First-principles data

When NaTl-type LiIn is calculated with optB86b-vdW, the volume is 20.1 Å³ per atom. Measurements on it find a volume of 19.53 Å³/atom (diffraction).
We ran optB88-vdW on tin germanide (SnGe7) [No. 38] (+1% uniaxial strain along [100]) and found that its volume is 26.2 Å³ per atom.
We ran r2SCAN on SnSi2O6 [No. 21] and found that its hole mass (harmonic mean over directions) is 1.954 m_e.
We ran PBE on RhAuPb4 [I422] (-1% biaxial strain in the (001) plane) and found that its lattice constant a is 7.043 Å, its lattice constant c is 5.916 Å, its density is 12.78 g/cm³, its mean distance to the nearest neighbour is 3.005 Å, its shortest distance from Pb to its first shell of neighbours is 3.029 Å and its longest distance from Pb to its first shell of neighbours is 3.738 Å.
When Cd5Se2Te3 [No. 119] is calculated with HSE06, the computed smallest direct gap is 1.254 eV.
When barium manganese antimonide (BaMnSb2) [No. 139] is calculated with PBE, the formation energy is -0.60 eV per atom.
When sodium beryllium arsenide (NaBeAs) [No. 194] (started as P63mc) is calculated with AM05, the formation energy is -0.33 eV per atom.
When the Y-Sc-Cu compound Y3ScCu4 [No. 229] (+3% biaxial strain in the (001) plane) is calculated with PBEsol, the volume is 19.9 Å³ per atom.
When a sheet of SnTiO3 is calculated with PBEsol, the computed band gap is 2.19 eV.
When marcasite-type iron diselenide [No. 58] is calculated with PBE+D3(BJ), the shear modulus (Hill average) is 100.6 GPa, the Young's modulus (Hill average) is 240.3 GPa, the Poisson's ratio (Hill average) is 0.195, the longitudinal speed of sound in a polycrystal is 6.008 km/s and the transverse speed of sound in a polycrystal is 3.698 km/s.
We ran PBE+U on KVF5 [Pmc21] and found that its formation energy is -3.15 eV per atom.
When CdO [F-43m] is calculated with PBEsol, the bulk modulus is 105 GPa. In experiments on CdO (monteponite, Fm-3m), the bulk modulus is 148 GPa (isothermal).
We ran PBEsol on cubic BaCl2 [Fm-3m] and found that its volume is 31.4 Å³ per atom. Experiment gives it a volume of 32.95 Å³/atom (diffraction).
We ran PBE on silver antimonide (Ag3Sb) [No. 221] and found that its bulk modulus is 79 GPa.
We ran SCAN on Si5C3 [No. 8] (+2.25% shear strain between [001] and [010]) and found that its density of states within about 0.2 eV of the Fermi level is 0.100 states/eV per atom.
When Mg2Zn2TeSe3 [No. 42] is calculated with PBE (remark: without LO-TO splitting), the highest zone-center phonon frequency is 285 cm⁻¹.
When rock-salt NaF [Fm-3m] is calculated with r2SCAN, the computed band gap is 7.37 eV. In experiments on it, the band gap is 11.5 eV.
When Mo4S3Se3Te2 [No. 6] (-3% biaxial strain in the (001) plane) is calculated with PBE+D3(BJ), the volume is 18.9 Å³ per atom.
When hexagonal diamond silicon [No. 194] (+2.4% uniaxial strain along [1-100]) is calculated with GW (G0W0 from PBE), the computed band gap is 0.70 eV. In experiments on unstrained Si (4H, P63/mmc), the optical gap is 1.2 eV (single crystal).
We ran PBE on scandium gallium nitride (Sc6GaN7) [No. 71] and found that its computed smallest direct gap is 0.505 eV.
When TiTaCN [No. 160] is calculated with rev-vdW-DF2, the density of states within about 0.2 eV of the Fermi level is 0.341 states/eV per atom and the mean Fermi velocity is 6.557 10⁵ m/s.
We ran PBE on barium zirconium titanium oxide (Ba3ZrTi2O9) [No. 65] (-3% uniaxial strain along [100]) and found that its volume is 13.5 Å³ per atom.
We ran PET-MAD-S 1.6 (machine-learned potential) on MgZn2S2Se [No. 44] and found that its formation energy is -1.16 eV per atom.
We ran r2SCAN+D3(BJ) on WMoS3Se [P3m1] (+2.4% biaxial strain in the (0001) plane) and found that its volume is 19.2 Å³ per atom.
We ran MACE-MPA-0 (machine-learned potential) on gallium phosphide [No. 186] (at 10 GPa) and found that its volume is 19.0 Å³ per atom. In experiments on GaP (F-43m) at ambient pressure, the volume is 20.24 Å³/atom (diffraction).
We ran SevenNet-0 (machine-learned potential) on InAlAsSb [No. 6] and found that its formation energy is -0.24 eV per atom.
We ran PBE on Y2Al3BN6 [No. 8] (at 4.5 GPa) and found that its longest distance from Al to its first shell of neighbours is 2.002 Å and its change in volume is -3.641 %.
We ran GFN1-xTB (tight binding) on Ga3SbN4 [No. 215] (remark: doubtful: the cell is unstable against strain in DFT) and found that its elastic constant C11 is 134.1 GPa, its elastic constant C12 is 82.78 GPa and its elastic constant C44 is -45.62 GPa.
We ran PBE on PbZn5S3Se3 [No. 156] (on the lattice of CdZn5S3Se3) and found that its mean distance to the nearest neighbour is 2.404 Å and its mean distance from the Pb site to its 4 nearest neighbours is 2.773 Å.
When magnesium zinc oxide (Mg3Zn2O5) [No. 166] (+1.5% uniaxial strain along [0001]) is calculated with PBE, the volume is 9.9 Å³ per atom.
We ran MACE-MPA-0 (machine-learned potential) on calcium cadmium zinc selenide (CaCdZnSe3) [No. 156] (remark: without LO-TO splitting) and found that its highest zone-center phonon frequency is 233 cm⁻¹.
When lead silicide (Pb3Si5) [No. 25] (+2% biaxial strain in the (001) plane, other dimensions held) is calculated with PBEsol, the density of states within about 0.2 eV of the Fermi level is 0.270 states/eV per atom, the energy relative to the unstrained cell is 7.376 meV/atom and the mean in-plane stress, positive in tension is 2.142 GPa.